Calculated properties

NaCoS2 (space group P-3m1) by r²SCAN -> mean atomic volume 16.1 Å³ per atom
Hf2TaN3 (space group P63/mmc) by r²SCAN -> mean atomic volume 11.2 Å³ per atom
BaIn2P2 (space group P63/mmc) by PBE -> mean atomic volume 28.6 Å³ per atom; vs measured: BaIn2P2 (P21/m): volume 26.92 Å³/atom (90 K, diffraction)
LiGd2TaO6 (space group P21/c) by PBE -> mean atomic volume 12.5 Å³ per atom
RbSc(CO3)2 (space group R-3m) by r2SCAN+rVV10 -> mean atomic volume 13.0 Å³ per atom
Fe2Co2B3P (space group P21/m) by r²SCAN -> mean atomic volume 8.7 Å³ per atom
ZrGa4 (space group I4/mmm) by PBE -> mean atomic volume 18.1 Å³ per atom
V4C2N (space group P2/c) by r²SCAN -> mean atomic volume 9.9 Å³ per atom
CoVSe2 (space group P-4m2) by r²SCAN -> mean atomic volume 21.5 Å³ per atom
Cu3BrCl2 (space group Cmc21) by r2SCAN+rVV10 -> mean atomic volume 19.9 Å³ per atom
Ir2SiS3 (space group P21) by r²SCAN -> mean atomic volume 15.4 Å³ per atom
Hg3O2(SO4) (space group Cm) by r2SCAN+rVV10 -> mean atomic volume 14.4 Å³ per atom; vs measured: Hg3O2(SO4) (P31): volume 14.37 Å³/atom (diffraction)